Simulation summary

CuTe₂Cl (P2₁/c, No. 14); HSE06 hybrid DFT; theoretical smallest direct gap: 1.353 eV
PbZnO₂ (P4mm, No. 99), 2D form, 2 layers; DFT (PBE) (remark: doubtful); electron affinity: 3.23 eV
ordered Cd₀.₅Zn₀.₅S (112̄0) surface (P3m1, No. 156), 8.0 Å film; DFT (PBEsol); theoretical band gap: 2.02 eV
Cs₂PtC₂ (P3̄m1, No. 164), Au substitutional on Pt (Au(Pt)), 1 in 6; HSE06 hybrid DFT; theoretical widest gap near the Fermi level: 1.620 eV; theoretical gap between filled and empty levels: 0.000 eV; largest spin moment on one atom: 0.039 μB
Sn₃Ge₂SiN₈ (Pm, No. 6); DFT-LDA (remark: doubtful: it includes the strain energy of another functional's geometry); formation energy: -0.26 eV per atom
hcp La (101̄0) surface (P6₃/mmc, No. 194), 12.7 Å film; PET-OMat-S (machine-learned potential); surface energy: 0.63 J/m²
In4SbAs3 (P-43m); DFT (PBE); volume: 31.3 Å³ per atom
ordered In₀.₅Ga₀.₅N (0 1 0) surface (Cm, No. 8), 6.7 Å film; RPBE (remark: doubtful: it includes the strain energy of another functional's geometry); surface energy: 1.36 J/m²
AgCuAl (P3m1, No. 156); PET-MAD-S 1.6 (machine-learned potential); bulk modulus: 102 GPa
BaCu₂PAs (1 0 0) surface (I4mm, No. 107), 6.1 Å film; DFT (PBEsol) (remark: doubtful); density of states within about 0.2 eV of the Fermi level: 0.628 states/eV per atom
CuCd2GaSe4 (I-42m), Pb substituting for Ga, 1 in 4; DFT (PBE); theoretical gap between filled and empty levels: 0.000 eV
B1 InN; PW91 (remark: doubtful: so small a gap may close between the k-points); theoretical band gap: 0.03 eV [experimental value: InN (P63mc): band gap 0.7 eV (photoluminescence)]
LiC (Immm, No. 71), P substitutional on C (P(C)), 1 in 16; HSE06 hybrid DFT; theoretical widest gap near the Fermi level: 2.680 eV; theoretical gap between filled and empty levels: 0.446 eV; net spin moment of the cell: 1 μB; largest spin moment on one atom: 0.216 μB
Al4Se3S (P3m1), Cd substituting for Al (site 3 of 4), 1 in 16; PBE+D3(BJ) (remark: doubtful: the moment doesn't fit the electron count, so bands are partly filled on this k-mesh); net spin moment of the cell: 0.556 μB; largest spin moment on one atom: 0.020 μB
RbAlSiO₄ (P6₃, No. 173), neutral Rb vacancy (V(Rb)), 42-atom cell; DFT (PBEsol); net spin moment of the cell: 1 μB; largest spin moment on one atom: 0.061 μB
ordered W₀.₅Mo₀.₅S₂ (Cm, No. 8); r2SCAN+D3(BJ); mean spacing of the layers: 6.160 Å
tetragonal gamma-LiAlO₂ (0 0 1) surface, 7.8 Å film; HSE06@PBE; theoretical band gap: 5.45 eV
Ta₂O₅ (1 0 0) surface (Pmmn, No. 59), 3.8 Å film; HSE06@PBE; electron affinity: 3.11 eV [experimental value: Ta2O5 (phase not stated): electron affinity 3.3 eV]
B32 LiZn; DFT (PBE); volume: 14.7 Å³ per atom [experimental value: volume 15.14 Å³/atom (diffraction)]
zinc-blende InSb (F-43m); B3LYP (remark: doubtful: the run may have ended in a false, metastable or unconverged electronic or spin state); theoretical widest gap near the Fermi level: 0.340 eV; theoretical gap between filled and empty levels: 0.340 eV [experimental value: band gap 0.18 eV (sphalerite, at Γ)]
CdPb2Br6, sheet; r2SCAN meta-GGA (remark: doubtful: the cell and its end members may not have kept one structure); energy of mixing from PbBr2 and CdBr2 as such sheets: 6.336 meV/atom
PtNiGe (1 0 0) surface (Pmmn, No. 59), 7.0 Å film; DFT (PBEsol); mean distance to the nearest neighbour: 2.359 Å; distance between the film's outermost nuclei: 6.129 Å; shortest distance between two atoms: 2.296 Å
InGa₃SeS₃ (P3m1, No. 156), P substitutional on Se (P(Se)), 1 in 4; PBE+D3(BJ); substitution energy: 1.56 eV
WAs₂ (C2/m, No. 12); r2SCAN meta-GGA; theoretical band gap: 0.00 eV
Ga₂AlAs₃ (1 0 0) surface (Imm2, No. 44), 10.2 Å film; RPBE (remark: doubtful: it includes the strain energy of another functional's geometry); surface energy: 0.51 J/m²
Al₂NP (112̄0) surface (P3m1, No. 156), 7.0 Å film; r2SCAN meta-GGA; ionization potential: 5.48 eV
zinc-blende CdSe (F4̄3m, No. 216), Mn substitutional on Cd (Mn(Cd)), 1 in 16; DFT (PBEsol); largest spin moment on one atom: 4.189 μB
TiMoN2 (P-6), W substituting for Mo (site 1 of 3), 1 in 9; DFT (PBE) (remark: doubtful); density of states within about 0.4 eV of the Fermi level: 0.232 states/eV per atom
AuCu₃Sn₄ (P3̄m1, No. 164); DFT (PBEsol); lattice constant a: 4.174 Å; lattice constant c: 10.23 Å; density: 9.281 g/cm³; mean distance to the nearest neighbour: 2.603 Å; shortest distance between two atoms: 2.465 Å
Cs₅RbCl₆ (P3̄m1, No. 164), neutral H interstitial defect (Hᵢ), 36-atom cell; r2SCAN+D3(BJ)-ATM; net spin moment of the cell: 1 μB; largest spin moment on one atom: 0.800 μB
VW₄Ge₃Si₇ (Cm, No. 8), neutral Si vacancy (Vac(Si)) (site 4 of 7), 30-atom cell; DFT (PBEsol); mean outward shift of the defect site's first shell of neighbours: -0.013 Å; largest shift of a host atom: 0.137 Å
SnGe₂SeTe₂ (112̄0) surface (P3m1, No. 156), 6.3 Å film; DFT (PBEsol); theoretical band gap: 0.35 eV